DFT results

Co4NiPt3 (Pm); r2SCAN meta-GGA; magnetic moment: 1.2 μB per atom
Ce2HfO6 (P-3m1), -1% uniaxial strain along [0001]; r2SCAN meta-GGA (remark: doubtful); electron effective mass: 4.35 electron masses
La3RhSn2Zn3 (P-62m); r2SCAN meta-GGA; density: 7.290 g/cm³; mean distance to the nearest neighbour: 2.773 Å; lattice constant a: 7.247 Å; lattice constant c: 4.774 Å; mean distance from the Zn site to its 6 nearest neighbours: 2.820 Å
arsenic(III) fluoride (P63/mmc); HSE06 hybrid DFT; calculated band gap: 4.4 eV
Cr2Pd3Pt3 (Fmmm), spins ferromagnetic; DFT (PBEsol); formation energy: -0.2 eV per atom
Ir2MnZn (P4/mmm); DFT-LDA (remark: not the ground state; doubtful); magnetic moment: 0.0 μB per atom
C18H10F3NO6S4 (P-1), at 3 GPa; PET-OMat-S+D3(BJ) (machine-learned potential) (remark: without LO-TO splitting); highest zone-center phonon: 3176 cm⁻¹
AuIn4Pd5 (P4/mmm); MS-B86bl; density of states within about 0.2 eV of the Fermi level: 0.345 states/eV per atom
Al2Ru (Cmcm); HSE06 hybrid DFT; calculated band gap: 0.0 eV; vs lab value: Al2Ru (Fddd): band gap 0.3 eV (polycrystal, 95% dense, Arrhenius fit of resistivity above 500 K)
CaS3Sn2 (I4/mmm); DFT (PBEsol); bulk modulus: 60 GPa
K2FeF5 (P4/mmm); HSE06+BSE; binding energy of the lowest direct exciton: 2.335 eV; energy of the lowest bright exciton: 3.287 eV
FeMnNi6 (P4/mmm), +1.2% shear strain between [110] and [001]; DFT (PBEsol); magnetic moment: 1.2 μB per atom
ordered MoS0.5Te1.5 (P3m1), P3m1 order with 18% unlike pairs; DFT-LDA (remark: doubtful: a label or description may not fit the structure that was computed); energy relative to the P3m1 order with 22% unlike pairs: -0.498 meV/atom
Hf3S4Te2 (C2/m); rVV10; volume: 27 Å³ per atom
Al6Co5Pd (Cmmm); DFT (PBEsol); density of states within about 0.4 eV of the Fermi level: 0.517 states/eV per atom; spin polarisation near the Fermi level: 17.30 %; largest spin moment on one atom: 0.301 μB
Co2Ga3Mn (P4/mmm); DFT (PBEsol); volume: 12 Å³ per atom